LiAlPtSn (space group F-43m)
functional: PBEsol
elastic constant C44: 32.93 GPa
Poisson's ratio (Hill average): 0.406
longitudinal speed of sound in a polycrystal: 3.904 km/s
transverse speed of sound in a polycrystal: 1.556 km/s
elastic Debye temperature: 208.2 K

Hf3S5Se, 2D form
functional: RPBE
electron affinity: 4.94 eV

GeBi2STe3, sheet, +4.5% uniaxial strain in its plane, at right angles to a shortest lattice vector, other dimensions held
functional: LAK
remark: doubtful: the k-points may have missed a band edge, or a crossing of bands
theoretical band gap: 0.35 eV

Mg2CdCaTe4 (space group #8)
functional: HSE06@PBE
theoretical smallest direct gap: 2.485 eV

rutile GeO2
functional: PBE+D3(BJ)
elastic constant C33: 508.7 GPa
elastic constant C44: 136.8 GPa
Poisson's ratio (Hill average): 0.255
longitudinal speed of sound in a polycrystal: 7.975 km/s
transverse speed of sound in a polycrystal: 4.571 km/s
elastic Debye temperature: 711.7 K
experiment: C33 599.4 GPa (single crystal, ultrasonics), C44 161.5 GPa (single crystal, ultrasonics), Poisson's ratio 0.26 (tetragonal), longitudinal speed of sound 8.56 km/s (rutile, 293 K, Hill average of single-crystal elastic constants, ultrasonic pulse), transverse speed of sound 4.9 km/s (rutile, 298 K), Debye temperature 870 K (tetragonal)

GeSi7 (space group #6), sheared by +3% between the [010] and [100] axes
functional: Tersoff (force field)
remark: without LO-TO splitting
top optical phonon: 533 cm⁻¹

KLaZr2O6 (space group #25)
functional: SevenNet-0 (machine-learned potential)
volume: 14.8 Å³ per atom

V2OsP2 (space group #58)
functional: PBE
net moment: 0.00 μB per atom

Te-I
functional: PBEsol
lattice constant a: 4.304 Å
lattice constant c: 5.936 Å
density: 6.675 g/cm³
mean distance to the nearest neighbour: 2.928 Å
experiment: a = 4.457, c = 5.929 Å (selenium type, hexagonal), density 6.24 g/cm³ (hexagonal (trigonal symmetry), 298 K)

HfZrO4 (space group Pc)
functional: PBEsol
volume: 11.5 Å³ per atom

Rb2SnBrClI4 (space group #107)
functional: PBEsol
remark: doubtful: the gap is so narrow that the bands may be inverted
hole mass (harmonic mean over directions): 0.731 m_e

SnSi5C6 (space group #6), (001) in-plane biaxial strain of -0.75%
functional: PBE0@PBE
theoretical band gap: 2.37 eV

Fe2SbTe (space group #187)
functional: r2SCAN
net moment: 0.88 μB per atom

Al2PAs (space group #160)
functional: GFN1-xTB (tight binding)
elastic constant C44: 29.43 GPa
Poisson's ratio (Hill average): 0.290
Vickers hardness (empirical estimate): 5.072 GPa
longitudinal speed of sound in a polycrystal: 6.057 km/s
transverse speed of sound in a polycrystal: 3.295 km/s
elastic Debye temperature: 393.9 K

Ba2ZrTiO6 (space group P4/mmm), +3% biaxial strain in the (110) plane, other dimensions held
functional: PBE
hole mass (harmonic mean over directions): 1.367 m_e
energy relative to the unstrained cell: 25.84 meV/atom
mean in-plane stress, positive in tension: 9.368 GPa

Sc2Zn2CP2 (space group #187)
functional: PW91
density of states at the Fermi level: 0.197 states/eV per atom

WTaSTe3, 2D form
functional: PBEsol
theoretical band gap: 0.00 eV

TlO4Cl (space group F-43m), +2.25% biaxial strain in the (110) plane, other dimensions held
functional: HSE06@PBE
theoretical smallest direct gap: 6.117 eV

MgYAuPb (space group #216)
functional: PBE
remark: doubtful: the k-mesh, or the interpolation on it, may be too coarse; without LO-TO splitting
top optical phonon: 161 cm⁻¹

La2PdCuSb4 (space group #115), (001) in-plane biaxial strain of +3%
functional: PET-MAD-S 1.6 (machine-learned potential)
energy relative to the unstrained cell: 11.62 meV/atom
mean in-plane stress, positive in tension: 2.460 GPa

BaSrTi2O6 (space group P4/mmm), at 3 GPa
functional: rev-vdW-DF2
theoretical band gap: 1.77 eV
experiment: Ba0.5Sr0.5TiO3 (alloy, Pm-3m): optical gap 3.05 eV (film, spin-coated at 5500 rpm on Si, annealed at 850 C, Tauc plot from reflectance)

Au3Cu3Sn2 (space group P-6m2), -1% biaxial strain in the (0001) plane
functional: LDA
density of states within about 0.2 eV of the Fermi level: 0.265 states/eV per atom

LiCrTiO4 (space group #74), (010) in-plane biaxial strain of +0.8%
functional: MACE-MPA-0 (machine-learned potential)
volume: 10.8 Å³ per atom

Na2Li3VO5 (space group C2/c)
functional: PBE+U
largest spin moment on one atom: 0.000 μB